Calculated properties

With GGA-PBEsol, we obtain for hexagonal DyCd$_2$ [P6/mmm] a ρ(300 K) of 22 uOhm cm.
With r2SCAN+rVV10, we obtain for orthorhombic Sr$_3$Ga$_3$Al [Imm2] a net spin moment of 0.0 Bohr magnetons per atom.
With r2SCAN meta-GGA, we obtain for the (112) surface of Ca3UO6 [P21/c] a specific surface energy of 1.1 J/m2.
Calculations on MgZn2Se3 [Cc] with HSE06 hybrid DFT yield a calculated minimum vertical gap between the valence and conduction bands of 2.79 eV.
Calculations on wolframite-type ZnMoO$_4$ with HSE06 hybrid DFT yield a calculated minimum vertical gap between the valence and conduction bands of 3.57 eV and a calculated fundamental gap including spin–orbit effects of 3.56 eV. In the lab, ZnMoO4 (P2/c) shows a band gap of 3.17 eV (powder, diffuse reflectance) and a band gap of 3.22 eV (wolframite).
Calculations on monoclinic RbCO$_2$N$_4$ (11-3) [C2/c] with r2SCAN meta-GGA yield a specific surface energy of 0.1 J/m2.
With r2SCAN meta-GGA, we obtain for monoclinic MnNi$_3$Ge$_2$ [P2$_1$/m] a maximum local moment m$_{max}$ of 3.62 μ_B, a saturation magnetization of 0.00 T, a spin polarization ratio at the Fermi energy (absolute value) of 0.00 % and a ferromagnetic stabilization energy relative to the lowest competing magnetic order of -9 meV per magnetic atom.
Calculations on tetragonal NaZn$_2$GaTe$_4$ [I-42m] (temperature: 300, bands: hse06, carriers: holes, doping: 19) with perturbation theory (r2SCAN) yield an electronic dielectric constant supplied to AMSET of 7.2.
With r2SCAN, for the best-conducting or the mean polarisation, we obtain for Co3NiSi8 [Pm-3m] (remark: above a zero of ε1 at 1.75 eV that is too damped to count) an E$_{pl}$ of the lowest plasmon mode (best-conducting or average polarization) of 21.12 eV.
With r2SCAN meta-GGA, we obtain for monoclinic LaMgB$_5$O$_{10}$ [P2$_1$/c] a shear modulus of 80 GPa and a modulus of elasticity of 204 GPa.
With r2SCAN meta-GGA, we obtain for trigonal Fe$_{10}$Al$_6$B (11-21) [P-31m] a specific surface energy of 2.0 J/m2.
With Boltzmann equation in r2SCAN, we obtain for triclinic CuZn$_3$InS$_5$ [P1] an off-diagonal share of κ$_{lat}$ at 300 K with the r2SCAN meta-GGA of 1.75 %, a max/min LTC anisotropy at 300 K (DFT-r2SCAN + BTE) of 1.16, a lowest directional κ$_L$ at 300 K (r2SCAN, phonon BTE) of 11.16 W m⁻¹ K⁻¹, a mean relative phonon linewidth at 300 K (r2SCAN) of 1.9 % and a Tr(κ$_L$)/3 at 300 K from DFT (r2SCAN) and the Boltzmann transport equation of 11.93 W m⁻¹ K⁻¹.
With anisotropic Eliashberg theory in r2SCAN, we obtain for rhombohedral Y$_2$Ir$_3$Si [R-3m] an anisotropic Eliashberg T$_c$ (r2SCAN) of 2.8 K.
Calculations on ZnBe2S3 [Fdd2] with r2SCAN meta-GGA yield an incompressibility of 90 GPa.
Calculations on hexagonal BaAlGe [P-6m2] with r2SCAN meta-GGA yield a shear modulus of 38 GPa and a modulus of elasticity of 90 GPa.
With r2SCAN+rVV10, we obtain for Dy(HCO2)3 [R3m] a formation energy per atom of -1.6 eV per atom.